Computed values

| compound | space group | case | theory | remark | result | expt. |
|---|---|---|---|---|---|---|
| InAl3P3As | Cm | - | HSE06@PBE | - | calculated band gap 1.99 eV | - |
| CoFe | Pm-3m | (110) surface, 9.9 Å film | PBE+D2 | - | magnetic moment per atom 2.25 μB per atom | - |
| Hf2ZrTiS8 | P2/m | - | rev-vdW-DF2 | - | calculated band gap 0.30 eV | - |
| TaWN2 | P3m1 | - | LDA | doubtful: it includes the strain energy of another functional's geometry | heat of formation -0.68 eV per atom | - |
| (001)-oriented GdSb surface | Fm-3m | t_film = 15.3 Å | PBEsol | doubtful | electronic density of states near the Fermi level (within about 0.2 eV) 0.130 states/eV per atom; spin polarisation near the Fermi level 23.81 % | - |
| SnSSe | C2/m | nanosheet, layer number N = 1 | PET-MAD-S 1.6+D3(BJ) (machine-learned potential) | - | cleaving energy 0.29 J m-2 | - |
| MoSTe | - | P dopant on a S site in a sheet, dopant: P, 8.33% | revPBE | doubtful | valence band maximum below the vacuum level 4.22 eV | - |
| Li2Fe2PAs | P4mm | - | PBEsol | doubtful | unit-cell parameter c 5.988 Å | - |
| r-BN | - | nanosheet, layer number N = 1 | HSE06 | - | calculated band gap 5.64 eV | BN (R3m): optical gap 6.15 eV (film, 1 layer, 4 K, deep-UV reflectance contrast) |
| Sc2InAlO6 | R3 | Ti substituting for Sc (site 1 of 2), 1 in 8 | PBEsol | - | calculated widest band gap in the vicinity of the Fermi level 3.698 eV; calculated energy gap between occupied and unoccupied states 0.000 eV | - |
| Si | C2/m | substitutional Ga atom (site 2 of 4), dopant: Ga, 6.25% | AM05 | - | calculated energy gap between occupied and unoccupied states 0.000 eV | - |
| Al2SbAs | P-4m2 | Te substituting for As, 1 in 8 | LDA | - | substitution energy E_sub 0.94 eV | - |
| (100)-oriented Na3VO4 surface | I-42m | t_film = 5.0 Å | PET-OMAD-S+D3(BJ) (machine-learned potential) | - | γ_surf 0.97 J m-2 | - |
| In2Ga2AlAs5 | R3m | - | SevenNet-l3i5 (machine-learned potential) | - | elastic stiffness constant C44 24.30 GPa; ν_VRH 0.290; Vickers hardness (empirical model) 4.053 GPa; polycrystalline longitudinal sound velocity 4.303 km/s; polycrystalline shear wave velocity 2.339 km/s; θD from elastic constants 261.9 K | - |
| AuCu3-type LaBi3 | - | - | LDA | - | calculated band gap 0.00 eV | - |
| (010)-oriented Nb2WMo surface | Cmmm | t_film = 6.8 Å | PBEsol | - | average nearest-neighbour interatomic distance 2.718 Å; z_max − z_min of the slab's atomic positions 4.628 Å; closest atom–atom distance 2.673 Å | - |